{"formula": "C14 Laves phase CaLi₂", "sg": "#194", "xc": "DFT-r2SCAN", "calculated VBM–CBM gap [eV]": 0.00}
{"formula": "MgSn₅O₆", "sg": "#6", "case": "2D form, 1L", "xc": "revTPSS", "calculated VBM–CBM gap [eV]": 2.88}
{"formula": "GaInSb2", "sg": "P3m1", "case": "(11-20) surface, 8.8 Å film", "xc": "DFT (LDA)", "calculated VBM–CBM gap [eV]": 0.91, "observed": "bulk Ga0.5In0.5Sb (alloy, F-43m): band gap = 0.34 eV"}
{"formula": "AgTaO₃", "sg": "#167", "xc": "DFT-PBEsol", "calculated VBM–CBM gap [eV]": 1.77}
{"formula": "D019 WCo₃ (0001)", "sg": "#194", "case": "6.1 Å thick film", "xc": "DFT-PBEsol", "calculated VBM–CBM gap [eV]": 0.00}
{"formula": "Al₃Sb₂P (110)", "sg": "#36", "case": "12.5 Å thick film", "xc": "DFT-HSE06", "calculated VBM–CBM gap [eV]": 1.87}
{"formula": "ordered Mg₀.₅Hg₀.₅Te (11-20)", "sg": "#160", "case": "4.6 Å thick film", "xc": "DFT-PBEsol", "calculated VBM–CBM gap [eV]": 1.94}
{"formula": "wurtzite AlN", "sg": "P63mc", "case": "(10-10) surface, 8.1 Å film", "xc": "DFT-PBE", "calculated VBM–CBM gap [eV]": 2.51, "observed": "bulk AlN (adamantine, P63mc): band gap = 6.2 eV (300 K)"}
{"formula": "ordered Ge₀.₅Si₀.₅O₂ (100)", "sg": "#31", "case": "4.2 Å thick film", "xc": "HSE06@PBE", "calculated VBM–CBM gap [eV]": 1.94}
{"formula": "defect stannite ZnGa₂S₄ (101)", "case": "18.6 Å thick film", "xc": "DFT-r2SCAN", "calculated VBM–CBM gap [eV]": 2.35}
{"formula": "Zr₂CS MAX phase (11-20)", "case": "6.8 Å thick film", "xc": "DFT-PBEsol", "calculated VBM–CBM gap [eV]": 0.00, "observed": "bulk Zr2CS (211 MAX phase, hexagonal, P63/mmc): band gap = 0 eV (metallic, no gap)"}
{"formula": "InGaAlSb₃", "sg": "#44", "xc": "HSE06@PBE", "calculated VBM–CBM gap [eV]": 0.82}
{"formula": "monoclinic AlGaO3", "sg": "C2/m", "xc": "DFT-r2SCAN", "calculated VBM–CBM gap [eV]": 4.12, "observed": "AlGaO3 (alloy, R-3c): band gap = 6.45 eV (film, XPS energy-loss onset)"}
{"formula": "ThCr2Si2-type BaRh₂As₂ (101)", "case": "3.8 Å thick film", "xc": "DFT (LDA)", "calculated VBM–CBM gap [eV]": 0.00}
{"formula": "hcp Pd", "sg": "P63/mmc", "case": "(0001) surface, 9.1 Å film", "xc": "DFT-PBE", "calculated VBM–CBM gap [eV]": 0.00, "observed": "bulk Pd (phase not stated): band gap = 0 eV (a metal, no gap)"}
{"formula": "NiCoS₂ (10-10)", "sg": "#164", "case": "5.8 Å thick film", "xc": "DFT (LDA)", "calculated VBM–CBM gap [eV]": 0.00}
{"formula": "M'-YTaO₄ (010)", "case": "5.5 Å thick film", "xc": "HSE06@PBE", "calculated VBM–CBM gap [eV]": 6.61, "observed": "YTaO4 (P2/c): optical gap = 5.1 eV (at an unstated temperature, from absorption and luminescence, on a powder)"}
{"formula": "Ga₂AlP₃ (11-20)", "sg": "#156", "case": "7.7 Å thick film", "xc": "MS2", "calculated VBM–CBM gap [eV]": 1.52}
{"formula": "Ga3PAs2", "sg": "Imm2", "case": "(100) surface, 4.0 Å film", "xc": "revPBE", "calculated VBM–CBM gap [eV]": 1.81}
{"formula": "Li₂BiNbO₆", "sg": "#146", "xc": "DFT-PBE", "calculated VBM–CBM gap [eV]": 1.33}
{"formula": "α-Ga2O3", "sg": "R-3c", "case": "(0001) surface, 9.0 Å film", "xc": "HSE06@PBE", "calculated VBM–CBM gap [eV]": 4.63, "observed": "bulk Ga2O3 (α, corundum, R-3c): band gap = 5.1 eV"}
{"formula": "ordered Li₂HfMo₀.₅W₀.₅O₆", "sg": "#5", "xc": "rSCAN", "calculated VBM–CBM gap [eV]": 3.03}
{"formula": "ordered V₂Mo₀.₅W₀.₅O₈", "sg": "#5", "xc": "DFT-PBEsol", "remark": "doubtful: it relaxed to a cell whose proportions differ from the given one's by over 8%", "calculated VBM–CBM gap [eV]": 0.82}
{"formula": "GeBi₂Te₄", "sg": "#166", "case": "2D form, 2-layer", "xc": "DFT (LDA)", "calculated VBM–CBM gap [eV]": 0.58, "observed": "bulk GeBi2Te4 (R-3m): band gap = 0.2 eV (0 K)"}